{"compound": "manganese titanium nitride (MnTi3N3)", "space_group": "P4/nmm", "method": "r2SCAN", "cell volume per atom [A^3/atom]": 10.1}
{"compound": "CaNb4Pd2 intermetallic", "space_group": "P4/mmm", "method": "r2SCAN", "cell volume per atom [A^3/atom]": 18.5}
{"compound": "calcium gallium tin nitride (Ca2GaSnN3)", "space_group": "P2_1/c", "method": "r2SCAN", "cell volume per atom [A^3/atom]": 14.9}
{"compound": "strontium tin carbide (Sr2SnC3)", "space_group": "C2/m", "method": "r2SCAN", "cell volume per atom [A^3/atom]": 23.0}
{"compound": "aluminum vanadium nitride (AlV14N15)", "space_group": "R-3m", "method": "r2SCAN", "cell volume per atom [A^3/atom]": 8.5}
{"compound": "yttrium cobalt titanium iodide (YCoTiI7)", "space_group": "C2", "method": "r2SCAN+U+rVV10", "cell volume per atom [A^3/atom]": 42.2}
{"compound": "cubic perovskite F3KV", "method": "r2SCAN+U", "cell volume per atom [A^3/atom]": 14.2, "experiment": "volume = 14.10 Å³/atom (diffraction)"}
{"compound": "Ti8Si", "space_group": "Pca21", "method": "r2SCAN", "cell volume per atom [A^3/atom]": 16.8}
{"compound": "AlFSe5Sn2", "space_group": "P2/m", "method": "r2SCAN+rVV10", "cell volume per atom [A^3/atom]": 24.0}
{"compound": "Fe4S2Se3Sn", "space_group": "P1", "method": "r2SCAN+rVV10", "cell volume per atom [A^3/atom]": 22.2}
{"compound": "Sr2AgF7", "space_group": "P-1", "system": "no spin", "method": "r2SCAN", "cell volume per atom [A^3/atom]": 14.3}
{"compound": "chromium indium arsenide (Cr2InAs3)", "space_group": "P-6m2", "method": "r2SCAN", "cell volume per atom [A^3/atom]": 18.7}
{"compound": "Ta2Ge", "space_group": "I4/mmm", "method": "r2SCAN", "cell volume per atom [A^3/atom]": 17.0}
{"compound": "double perovskite Ba2O6UZn", "method": "r2SCAN", "cell volume per atom [A^3/atom]": 14.8}
{"compound": "Mn10Ga3Ge3", "space_group": "P-62m", "method": "PBEsol", "cell volume per atom [A^3/atom]": 13.1}
{"compound": "tantalum boride (Ta4B3)", "space_group": "Pmmm", "method": "r2SCAN", "cell volume per atom [A^3/atom]": 12.2}
{"compound": "GeLiTe2", "space_group": "P2/m", "method": "r2SCAN+rVV10", "cell volume per atom [A^3/atom]": 27.9}
{"compound": "Cs2O7Se2", "space_group": "P1", "method": "r2SCAN", "cell volume per atom [A^3/atom]": 22.7}
{"compound": "cobalt niobium molybdenum sulfide (Co2NbMoS6)", "space_group": "P6_3/mmc", "method": "r2SCAN+rVV10", "cell volume per atom [A^3/atom]": 17.4}
{"compound": "NO2Ta2", "space_group": "P1", "system": "non-spin-polarized", "method": "r2SCAN", "cell volume per atom [A^3/atom]": 11.6}
{"compound": "W2MoO7", "space_group": "P-1", "method": "r2SCAN+U+rVV10", "cell volume per atom [A^3/atom]": 11.7}
{"compound": "Ba4CuO4", "space_group": "Cmc21", "method": "r2SCAN", "cell volume per atom [A^3/atom]": 20.4}
{"compound": "lutetium aluminum oxide (LuAl3O6)", "space_group": "Pca2_1", "method": "r2SCAN", "cell volume per atom [A^3/atom]": 10.3}
{"compound": "LuRu intermetallic", "space_group": "Pm-3m", "method": "r2SCAN", "cell volume per atom [A^3/atom]": 18.2, "experiment": "volume = 18.45 Å³/atom (diffraction)"}
{"compound": "yttrium nickel sulfide (Y2Ni2S5)", "space_group": "Cmcm", "method": "r2SCAN+rVV10", "cell volume per atom [A^3/atom]": 19.1}
{"compound": "iron niobium oxide (FeNb5O14)", "space_group": "P-1", "method": "r2SCAN", "cell volume per atom [A^3/atom]": 13.6}
{"compound": "zirconium manganese silicide (ZrMnSi)", "space_group": "P-62m", "method": "r2SCAN", "cell volume per atom [A^3/atom]": 16.3}
{"compound": "HfV4O6", "space_group": "C2/m", "method": "r2SCAN+U", "cell volume per atom [A^3/atom]": 11.1}
{"compound": "HfPd6Ga intermetallic", "space_group": "P4/mmm", "method": "r2SCAN", "cell volume per atom [A^3/atom]": 15.3}
{"compound": "barium iron nitride (BaFe2N2)", "space_group": "Ibam", "system": "non-spin-polarized", "method": "r2SCAN", "cell volume per atom [A^3/atom]": 16.4}
{"compound": "MoO6SiSr", "space_group": "C2/m", "method": "r2SCAN", "cell volume per atom [A^3/atom]": 13.7}
{"compound": "CoPd3Zn4 intermetallic", "space_group": "I4/mmm", "method": "r2SCAN", "cell volume per atom [A^3/atom]": 13.6}